First-principles data

Calculations on ordered Ga0.5Al0.5N in P3m1 (+1.5% isotropic strain within the (0001) plane) with GGA-PBEsol yield a lowest zone-center optical phonon frequency (negative if imaginary) of 185.4 1/cm.
Calculations on HfSiN2 in P-6m2 with PET-OMat-S (machine-learned potential) (remark: without LO-TO splitting) yield an ω_max(Γ) of 539 1/cm.
Calculations on InGaTe2 in P63mc with PET-OMAD-S+D3(BJ) (machine-learned potential) yield a V/N of 30.3 Å³/atom.
Calculations on sylvanite AuAgTe4 (uniaxial [010] strain of +0.75%) with GGA-PBEsol (remark: without LO-TO splitting) yield an ω_max(Γ) of 170 1/cm. As measured, unstrained AuAgTe4 (P2/c) has a highest zone-centre phonon of 158 cm⁻¹ (300 K, polarized Raman).
Calculations on CoNiO3 in R-3 (-4.5% biaxial strain in the (0001) plane, other dimensions held) with DFT-LDA yield a density of electronic states g(E) within roughly 0.2 eV on either side of the Fermi level of 0.769 states/eV per atom and a highest spin magnetic moment among all atomic sites of 0.000 Bohr magnetons.
With SCAN, we obtain for HfTaC2 in R-3m (remark: doubtful: it includes the strain energy of another functional's geometry) an enthalpy of formation of -0.91 eV atom⁻¹.
With rev-vdW-DF2, we obtain for BiMnS3 in C2/m (+2.25% (010) biaxial strain, out-of-plane dimension fixed) a mean nearest-neighbor separation of 2.417 Å, a smallest first-neighbour distance of bismuth of 2.714 Å and a first-shell Bi bond distance (max.) of 2.796 Å.
Calculations on ordered In0.5Al0.5N in P3m1 (under an applied pressure of 5 GPa) with PBE+D3(BJ) yield a V/N of 12.6 Å³/atom.